Calculated properties

According to non-SCC DFTB (tight binding), alpha-quartz SiO2 in P3121 (+2.4% uniaxial strain along [0001]) has a V/N of 12.6 A^3/atom. As measured, unstrained SiO2 (P3221) has a volume of 12.58 Å³/atom (298 K, diffraction).

According to PBEsol+D3(BJ), Ca2PI in R-3m has a hole eff. mass (directional harmonic avg.) of 0.644 m₀.

At the PET-OMat-S (machine-learned potential) level, trigonal Zn2CaP2 in P-3m1 (-3% uniaxial deformation along [0001]) shows an E_strained − E_unstrained of 6.086 meV per atom and a σ (uniaxial, tension positive) of -3.268 GPa.

According to revPBE, hexagonal AlAuSc in P63mc has a V/N of 19.0 A^3/atom.

According to GW (G0W0 from PBE), zinc-blende ZnS (-3% (001) biaxial strain, out-of-plane dimension fixed) has a calculated VBM–CBM gap of 3.64 eV. In experiments on unstrained ZnS (β, F-43m), the band gap is 3.6 eV (0 K).

According to HSE06, trigonal Rb2Sb2Al2O7 in P-3m1 has a calculated VBM–CBM gap of 4.62 eV.

At the GFN1-xTB (tight binding) level, 2H-metallic silver (ε_biax = +0.5% in the (0001) plane) shows a softest optical mode frequency at q = 0 (negative if unstable) of 68.07 1/cm.

According to PET-OMAD-S (machine-learned potential), omeiite (OsAs2) has an isotropic average of the lattice thermal conductivity tensor at 300 K of 24.07 W/mK and an average κL at 300 K (isotopically pure) of 24.33 W/mK.

According to PBEsol, Cs2RbCl3 in P-3m1 has a formation energy of -1.97 eV atom⁻¹.

At the PBEsol level, hcp lutecium (ε_biax = +1% in the (0001) plane) shows a softest optical mode frequency at q = 0 (negative if unstable) of 73.88 1/cm, a phonon-limited in-plane resistivity ρab at 300 K of 53.00 μΩ-cm, a ρc (phonon-limited, 300 K) of 23.26 μΩ-cm, an electron-phonon coupling constant λ of 0.543 and an electronic MFP λe (T = 300 K) of 2.819 nm. In experiments on unstrained Lu (P63/mmc), the resistivity is 76.6 μΩ cm (in the basal plane, 295 K, handbook value), the resistivity is 34.7 μΩ cm (along c, 295 K, handbook value) and the electron–phonon coupling constant is 0.31.

At the PBEsol level, MgZnO2 in P63mc shows a ρ_calc of 4.256 g/cc, an average nearest-neighbor distance of 1.972 Å, a lattice parameter a of 3.243 Å, a c-axis length of 10.43 Å and a mean distance between the oxygen site and the 4 closest atoms of 1.976 Å.

At the LDA level, cubic VNb in Pm-3m shows a D(E) averaged from about 0.4 eV below to about 0.4 eV above EF of 1.494 states/eV per atom, a maximum zone-centre phonon frequency ω_max of the modelled cell of 249.9 1/cm and an enthalpy of mixing ΔH_mix with respect to pure Im-3m vanadium and Im-3m niobium of 61.75 meV per atom.

According to PET-OMAD-S (machine-learned potential), hexagonal Ti3Al (trititanium aluminide) in P63/mmc (at p = 3 GPa) has a compression modulus of 118 GPa. In experiments on Ti3Al (P63/mmc) at ambient pressure, the bulk modulus is 113 GPa.

At the PBEsol level, cubic rhenium(VI) oxide (remark: without LO-TO splitting) shows a highest Γ-point phonon frequency of 699 1/cm.

According to PET-OMAD-S (machine-learned potential), trigonal ordered Cd0.5Zn0.5S0.5Se0.5 in P3m1 has a Hill shear modulus of 21.41 GPa, a Young's modulus (Voigt–Reuss–Hill average) of 57.33 GPa, a C11 of 84.32 GPa, a C12 of 45.12 GPa, a C13 of 41.13 GPa and a C33 of 113.6 GPa.

At the HSE06 level, pyrite ferrous disulfide (at p = 20 GPa) shows a calculated smallest valence-to-conduction band gap at the same k-point of 1.715 eV.

At the PBEsol level, MgO in Fm-3m (remark: without LO-TO splitting) shows a highest Γ-point phonon frequency of 393 1/cm. In the lab, it shows a highest zone-centre phonon of 401 cm⁻¹ (rocksalt, powder, IR absorption).

According to PBEsol, trigonal ZnBeS2 in P3m1 has a V/N of 16.7 A^3/atom.

At the SevenNet-l3i5 (machine-learned potential) level, Cs2TeI6 in Fm-3m (+2.4% biaxial strain in the (001) plane) shows an E_strained − E_unstrained of 1.587 meV per atom and a mean biaxial stress (tension positive) of 0.199 GPa.

According to PBE0@PBE, cubic PtHfSi in F-43m (ε_biax = +1.5% in the (111) plane) has a calculated VBM–CBM gap of 1.99 eV.

At the PBE+D3(BJ) level, antifluorite dipotassium selenide shows a conduction-band effective mass of 0.32 m₀.

According to PW91+SOC, tetragonal ordered In0.5Ga0.5N in P-4m2 has a hole eff. mass (directional harmonic avg.) of 0.134 m₀.

According to PBEsol, tetragonal Zn3Hf in I4/mmm (using the HfAl3 cell parameters) has an average nearest-neighbor distance of 2.766 Å and a mean distance between the zinc site and the 12 closest atoms of 2.889 Å.

According to r2SCAN, hexagonal close-packed osmium has a V/N of 14.0 A^3/atom. Experiment gives it a volume of 13.99 Å³/atom (diffraction).